Simulation summary

1. Zr2CuSi4 in Cmcm, no. 63: r²SCAN volume per atom 16 Å^3/atom
2. Ag4Cd2Si2SeSTe6 in P1, no. 1: HSE06 volume per atom 30 Å^3/atom
3. MgCdSe2 in I-42d: HSE06 volume per atom 28 Å^3/atom
4. Pb6S5Se in C2/m, no. 12: HSE06 volume per atom 27 Å^3/atom
5. Heusler ZrNi2Ga: r²SCAN volume per atom 14 Å^3/atom; vs experimental value: volume 14.21 Å³/atom (diffraction)
6. Rh3Pt in P63/mmc: PET-OMat-S (machine-learned potential) volume per atom 14 Å^3/atom
7. Ti3Cu2Pb3 in P-62m, no. 189: r²SCAN+rVV10 volume per atom 19 Å^3/atom
8. L12 TaRh3 in Pm-3m: MACE-MPA-0 (machine-learned potential) volume per atom 15 Å^3/atom; vs experimental value: volume 14.38 Å³/atom (diffraction)
9. BaBiLiSSe2 in Cmcm, no. 63: r²SCAN volume per atom 26 Å^3/atom
10. ordered TiGe0.5Si1.5 in Pmm2, no. 25: PBEsol volume per atom 14 Å^3/atom
11. La2LuScO6 in P-6m2, no. 187: PBEsol volume per atom 15 Å^3/atom
12. Hf3TaMn4 in P4/mmm: r²SCAN (remark: doubtful) volume per atom 15 Å^3/atom
13. TiWO5 in Cm: r²SCAN volume per atom 13 Å^3/atom
14. Ti3TaRu2 in P4/mmm, no. 123: r²SCAN+SOC volume per atom 15 Å^3/atom
15. CuAgSi4P6 in Cm, no. 8: r²SCAN volume per atom 19 Å^3/atom
16. ordered Zr0.5Ti0.5O2 in I41md, no. 109: r²SCAN volume per atom 12 Å^3/atom
17. Ta5W3 in Im-3m: PET-MAD-S 1.6 (machine-learned potential) volume per atom 17 Å^3/atom
18. ZrAuCu in I4mm, no. 107: PBEsol volume per atom 17 Å^3/atom
19. Ta2W2Ir in I4/mmm, no. 139: HSE06 volume per atom 16 Å^3/atom
20. Cs2CaZn2Se4 in C2/m, no. 12: PBEsol volume per atom 29 Å^3/atom
21. CsCl-type VRu: r²SCAN volume per atom 13 Å^3/atom; vs experimental value: volume 13.37 Å³/atom (diffraction)
22. Cs3VO2S2 in Imm2: PBEsol volume per atom 32 Å^3/atom
23. Pd4Au3Sn2 in C2/m, no. 12: PET-OMat-S (machine-learned potential) volume per atom 17 Å^3/atom
24. Ru6GaGe in P-6m2: LDA volume per atom 13 Å^3/atom
25. TiNi5Cu2 in I4/mmm, no. 139: MACE-MPA-0 (machine-learned potential) volume per atom 12 Å^3/atom
26. silver aluminum selenide (AgAlSe2) in Pna21, no. 33: PBEsol volume per atom 24 Å^3/atom; vs experimental value: AgAlSe2 (I-42d): volume 23.83 Å³/atom (diffraction)
27. Hf2ZnAl3 in R-3m, no. 166: PET-OMAD-S (machine-learned potential) volume per atom 17 Å^3/atom
28. Li4Al3GaSe8 in I-4m2, no. 119: PET-MAD-S 1.6 (machine-learned potential) volume per atom 23 Å^3/atom
29. Cu2ScAlSe4 in Fmm2, no. 42: r²SCAN volume per atom 23 Å^3/atom
30. WTa6 in C2/m, no. 12: PET-MAD-S 1.6 (machine-learned potential) volume per atom 18 Å^3/atom
31. ordered Mo0.5W0.5O3 in P4mm, no. 99: LDA volume per atom 14 Å^3/atom
32. Sr2P in R-3m, no. 166: PET-MAD-S 1.6 (machine-learned potential) volume per atom 42 Å^3/atom